When rosiaite-type strontium metaantimonate is calculated with hybrid DFT (HSE06), the calculated direct gap Eg^dir is 5.06 eV, the calculated band-gap energy (incl. SOC) is 4.83 eV and the calculated lowest direct bandgap including spin-orbit interaction is 5.06 eV. Experimentally, SrSb2O6 (P-31m) has a band gap of 5.0 eV (powder, optical).
We ran hybrid DFT (HSE06) on Mg2Te3 (C2/c, no. 15) and found that its calculated direct gap Eg^dir is 2.13 eV, its calculated band-gap energy (incl. SOC) is 1.81 eV and its calculated lowest direct bandgap including spin-orbit interaction is 1.99 eV.
When CuRb2AsO4 (P21/m, no. 11) is calculated with hybrid DFT (HSE06), the calculated direct gap Eg^dir is 3.51 eV and the calculated band-gap energy (incl. SOC) is 3.51 eV.
We ran hybrid DFT (HSE06) on WTh3N6 (Cmc21, no. 36) and found that its calculated direct gap Eg^dir is 3.37 eV, its calculated band-gap energy (incl. SOC) is 3.14 eV and its calculated lowest direct bandgap including spin-orbit interaction is 3.32 eV.
We ran r2SCAN+rVV10 on C11H17NO3 (P1) and found that its calculated direct gap Eg^dir is 4.73 eV.
We ran r2SCAN+U on FeGa2GeO6 (C2/c) and found that its calculated direct gap Eg^dir is 0.88 eV.
When NbCu2NaS4 (Ama2, no. 40) is calculated with hybrid DFT (HSE06), the calculated direct gap Eg^dir is 2.72 eV and the calculated band-gap energy (incl. SOC) is 2.69 eV.
We ran DFT (r2SCAN) on Y6NiSi2S14 (P3) and found that its calculated direct gap Eg^dir is 2.07 eV.
When Cs2TaSI5 (I4mm) is calculated with r2SCAN+rVV10, the calculated direct gap Eg^dir is 1.16 eV and the calculated band-gap energy (incl. SOC) is 0.90 eV.
When BaLu2CuO5 (Pnma) is calculated with hybrid DFT (HSE06), the calculated direct gap Eg^dir is 3.73 eV.
When HgC12N6H8Cl2 (P-1, no. 2) is calculated with hybrid DFT (HSE06), the calculated direct gap Eg^dir is 2.56 eV, the calculated band-gap energy (incl. SOC) is 2.53 eV and the calculated lowest direct bandgap including spin-orbit interaction is 2.53 eV.
We ran hybrid DFT (HSE06) on V2CoHgO7 (C2, no. 5) and found that its calculated direct gap Eg^dir is 2.87 eV and its calculated band-gap energy (incl. SOC) is 2.85 eV.
When NaLiVBr6 (C2) is calculated with hybrid DFT (HSE06), the calculated direct gap Eg^dir is 1.53 eV.
When NpCuLi4O6 (C2, no. 5) is calculated with hybrid DFT (HSE06), the calculated direct gap Eg^dir is 2.99 eV.
When CaYO(BO3) (Pnma) is calculated with hybrid DFT (HSE06), the calculated direct gap Eg^dir is 6.06 eV and the calculated band-gap energy (incl. SOC) is 6.06 eV.
We ran hybrid DFT (HSE06) on Zr3O3N2 (Cm, no. 8) and found that its calculated direct gap Eg^dir is 4.27 eV and its calculated band-gap energy (incl. SOC) is 4.01 eV.
When U3K2N6 (C2/m, no. 12) is calculated with hybrid DFT (HSE06), the calculated direct gap Eg^dir is 2.68 eV.
We ran hybrid DFT (HSE06) on Rb2NiPt2O6 (C2/m) and found that its calculated direct gap Eg^dir is 3.54 eV and its calculated band-gap energy (incl. SOC) is 3.51 eV.
We ran hybrid DFT (HSE06) on NdPr2Tl3Te6 (C2/m, no. 12) (remark: 4f levels left out) and found that its calculated direct gap Eg^dir is 1.81 eV, its calculated band-gap energy (incl. SOC) is 0.83 eV and its calculated lowest direct bandgap including spin-orbit interaction is 1.64 eV.
When PaCuBaS4 (P21/m, no. 11) is calculated with hybrid DFT (HSE06), the calculated direct gap Eg^dir is 1.56 eV, the calculated band-gap energy (incl. SOC) is 1.35 eV and the calculated lowest direct bandgap including spin-orbit interaction is 1.40 eV.
When BiTlTeSe (R3m, no. 160) is calculated with hybrid DFT (HSE06), the calculated direct gap Eg^dir is 0.65 eV, the calculated band-gap energy (incl. SOC) is 0.13 eV and the calculated lowest direct bandgap including spin-orbit interaction is 0.13 eV.
When Ga2InSb3 (Cc, no. 9) is calculated with hybrid DFT (HSE06), the calculated direct gap Eg^dir is 0.65 eV, the calculated band-gap energy (incl. SOC) is 0.40 eV and the calculated lowest direct bandgap including spin-orbit interaction is 0.40 eV.
When TaSnNiO6 (P42nm, no. 102) is calculated with r2SCAN+U, the calculated direct gap Eg^dir is 0.30 eV and the calculated band-gap energy (incl. SOC) is 0.26 eV.
When In2ScTlCl6 (R-3, no. 148) is calculated with hybrid DFT (HSE06), the calculated direct gap Eg^dir is 3.63 eV, the calculated band-gap energy (incl. SOC) is 3.47 eV and the calculated lowest direct bandgap including spin-orbit interaction is 3.53 eV.